{"formula": "Ca4Mo3O10", "sg": "I4/mmm", "xc": "r2SCAN meta-GGA", "cell volume per atom [A^3/atom]": 12.6}
{"formula": "Cu2HgSiTeS3", "sg": "Cm", "xc": "r2SCAN meta-GGA", "cell volume per atom [A^3/atom]": 21.3}
{"formula": "Re2Be", "sg": "I4/mcm", "xc": "r2SCAN meta-GGA", "cell volume per atom [A^3/atom]": 12.0}
{"formula": "stannite-type Cu2ZnSiTe4", "xc": "r2SCAN meta-GGA", "cell volume per atom [A^3/atom]": 26.6}
{"formula": "CuMg3O4", "sg": "Pm-3m", "xc": "r2SCAN meta-GGA", "cell volume per atom [A^3/atom]": 9.2}
{"formula": "DyAuGe", "sg": "P63mc", "experiment": "volume = 20.46 Å³/atom (diffraction)", "xc": "r2SCAN meta-GGA", "cell volume per atom [A^3/atom]": 20.7}
{"formula": "GaSiO3", "sg": "P1", "case": "no spin", "xc": "r2SCAN meta-GGA", "cell volume per atom [A^3/atom]": 14.9}
{"formula": "Cs2LiYBr6", "sg": "Fm-3m", "xc": "r²SCAN+rVV10", "cell volume per atom [A^3/atom]": 32.9}
{"formula": "Co4ZnSi3", "sg": "R3", "xc": "r2SCAN meta-GGA", "cell volume per atom [A^3/atom]": 11.0}
{"formula": "alpha-Y2TiO5", "xc": "r2SCAN meta-GGA", "cell volume per atom [A^3/atom]": 13.4}
{"formula": "Ag4HfTe4", "sg": "Pbam", "xc": "r2SCAN meta-GGA", "cell volume per atom [A^3/atom]": 27.3}
{"formula": "SnP2Se6", "sg": "R3", "xc": "r2SCAN meta-GGA", "cell volume per atom [A^3/atom]": 27.7}
{"formula": "orpiment (As2S3)", "sg": "P21/c", "experiment": "volume = 23.14 Å³/atom (diffraction)", "xc": "r²SCAN+rVV10", "cell volume per atom [A^3/atom]": 23.6}
{"formula": "VP2O7", "sg": "P21", "experiment": "volume = 12.38 Å³/atom (diffraction)", "xc": "r²SCAN+U", "cell volume per atom [A^3/atom]": 12.6}
{"formula": "AlTiTaO6", "sg": "Pc", "xc": "r2SCAN meta-GGA", "cell volume per atom [A^3/atom]": 10.3}
{"formula": "ScCu4Hg", "sg": "F-43m", "xc": "r2SCAN meta-GGA", "cell volume per atom [A^3/atom]": 14.2}
{"formula": "B2 NiAl", "sg": "Pm-3m", "experiment": "volume = 11.96 Å³/atom (diffraction)", "xc": "revTPSS", "cell volume per atom [A^3/atom]": 11.7}
{"formula": "CuZn2AlSe4", "sg": "Cm", "xc": "r2SCAN meta-GGA", "cell volume per atom [A^3/atom]": 22.2}
{"formula": "Lu4CoGe8", "sg": "Pmm2", "xc": "r2SCAN meta-GGA", "cell volume per atom [A^3/atom]": 19.0}
{"formula": "Ti4GaC2", "sg": "Cmcm", "xc": "r2SCAN meta-GGA", "cell volume per atom [A^3/atom]": 13.0}
{"formula": "Ho2V2O7", "sg": "Fd-3m", "xc": "r2SCAN meta-GGA", "cell volume per atom [A^3/atom]": 11.2}
{"formula": "MnCoGe", "sg": "P63mc", "xc": "r2SCAN meta-GGA", "cell volume per atom [A^3/atom]": 12.9}
{"formula": "YMn2GeSi", "sg": "I4mm", "xc": "r2SCAN meta-GGA", "cell volume per atom [A^3/atom]": 17.4}
{"formula": "GeSi7", "sg": "P-43m", "xc": "HSE06 hybrid DFT", "cell volume per atom [A^3/atom]": 20.4}